{"compound": "Co4Pt3Pd2Ni(110) surface", "space_group": "P4/mmm", "system": "3.8 Å film", "method": "DFT-HSE06", "calculated band gap [eV]": 0.00}
{"compound": "ZnInPS(11-20) surface", "space_group": "R3m", "system": "4.0 Å film", "method": "DFT-HSE06", "calculated band gap [eV]": 3.09}
{"compound": "FeCoSn4", "space_group": "I422", "system": "(100) surface, 12.6 Å film", "method": "PBEsol+DMFT", "calculated band gap [eV]": 0.00}
{"compound": "In2Al2P3As", "space_group": "P3m1", "system": "(11-20) surface, 10.1 Å film", "method": "mBEEF", "calculated band gap [eV]": 2.01}
{"compound": "KNa2Sb", "system": "film, in (110) orientation,, about 8 Å thick", "method": "DFT-HSE06", "calculated band gap [eV]": 0.69}
{"compound": "Sr2Cu2ZnO2Se2", "space_group": "I4/mmm", "system": "(100) surface, 4.0 Å film", "method": "r2SCAN+D3(BJ)-ATM", "calculated band gap [eV]": 0.36, "lab value": "bulk Sr2Cu2ZnO2Se2 (I4/mmm): band gap = 2.16 eV (powder, diffuse reflectance)"}
{"compound": "MgAg2SiSSe3(010) surface", "space_group": "Cm", "system": "16.2 Å film", "method": "DFT-HSE06", "calculated band gap [eV]": 2.26}
{"compound": "CsScS2(11-20) surface", "space_group": "R3m", "system": "17.2 Å film", "method": "DFT-HSE06", "calculated band gap [eV]": 2.84}
{"compound": "Ta2WMo6", "system": "film, in (100) orientation,, about 12 Å thick (on the ordered crystal's own axes), with Ti for the outermost Mo", "method": "DFT-HSE06", "calculated band gap [eV]": 0.00}
{"compound": "ZrCo2As2(100) surface", "space_group": "P4/nmm", "system": "7.9 Å film", "method": "MS0", "calculated band gap [eV]": 0.00}
{"compound": "CoCu2Al", "system": "film, in (11-20) orientation,, about 8 Å thick", "method": "DFT-PBEsol", "calculated band gap [eV]": 0.00}
{"compound": "WHfTeS3", "space_group": "Cm", "method": "rev-vdW-DF2", "calculated band gap [eV]": 0.00}
{"compound": "MoCu", "space_group": "P4/mmm", "system": "(110) surface, 5.4 Å film", "method": "DFT-HSE06", "calculated band gap [eV]": 0.00}
{"compound": "AgZnAlSe3", "space_group": "P1", "method": "r2SCAN+SOC", "calculated band gap [eV]": 1.11}
{"compound": "TaH2", "space_group": "Fm-3m", "method": "DFT-HSE06", "calculated band gap [eV]": 0.00}
{"compound": "Nb3As2P", "space_group": "Imm2", "system": "(010) surface, 15.2 Å film", "method": "GAM", "calculated band gap [eV]": 0.00}